Simulation summary

With revTPSS, we obtain for the (110) face of zinc-blende aluminum arsenide (thickness t = 22.3 Å) a computed lowest direct bandgap of 1.593 eV. In the lab, bulk AlAs (zincblende, F-43m) shows a smallest direct gap of 3.14 eV (300 K, transmission).
With DFT (PBE), we obtain for the (100) surface of β-Ga2O3 in C2/m (18.2 Å film) a computed lowest direct bandgap of 2.025 eV. In the lab, bulk Ga2O3 (β, C2/m) shows a smallest direct gap of 4.9 eV (ARPES).
Calculations on an atomically thin sheet of monoclinic Ge₂SeTe in P2₁/m (2 ML) with r2SCAN+rVV10 (remark: doubtful: the cells may differ in a second way, such as a distortion that only some of them made, so their differences needn't come from the stated change) yield a computed lowest direct bandgap of 0.518 eV.
With PBE0@PBE, we obtain for an atomically thin sheet of tetragonal SnPbO₂ in P4/nmm (4 ML) a computed lowest direct bandgap of 3.071 eV.
With PBE+D3(BJ), we obtain for a sheet of LiGaCl4 in C2/m (3 layers) a computed lowest direct bandgap of 3.318 eV.
Calculations on tetragonal Mg₄Sb₂O in I4/mmm with HSEsol yield a computed lowest direct bandgap of 1.460 eV.
Calculations on the (100) face of cristobalite-type germanium dioxide in P4₁2₁2 (thickness t = 9.9 Å) with HSE06@PBE yield a computed lowest direct bandgap of 5.113 eV. Experimentally, bulk GeO2 (rutile, P42/mnm) has a band gap of 4.68 eV (10 K, optical absorption).
With HSE06 hybrid DFT, we obtain for orthorhombic germanium monosulfide in Pnma a computed lowest direct bandgap of 2.017 eV. In the lab, it shows a smallest direct gap of 1.6 eV (single crystal, room-temperature absorption).
Calculations on the (11-20) face of trigonal InScN₂ in P3m1 (thickness t = 7.1 Å) with HSE06 hybrid DFT yield a computed lowest direct bandgap of 2.520 eV.
Calculations on the (10-10) face of trigonal mercury selenide (HgSe) in P3₂21 (thickness t = 4.9 Å) with HSE06@PBE yield a computed lowest direct bandgap of 1.608 eV. In experiments on bulk HgSe (F-43m), the band gap is 0.0 eV (zero-gap material).
With non-SCC DFTB+LJ (tight binding), we obtain for the (10-11) face of rhombohedral carbon (C) in R-3 (H-capped slab of thickness 7.1 Å) a computed lowest direct bandgap of 7.182 eV. In experiments on bulk C (diamond, Fd-3m), the smallest direct gap is 7.3 eV (298 K).
Calculations on trigonal ZnCdO₂ in P3m1 with DFT (PBE) (remark: doubtful: the gap is so narrow that the bands may be crossed or inverted) yield a computed lowest direct bandgap of 0.040 eV.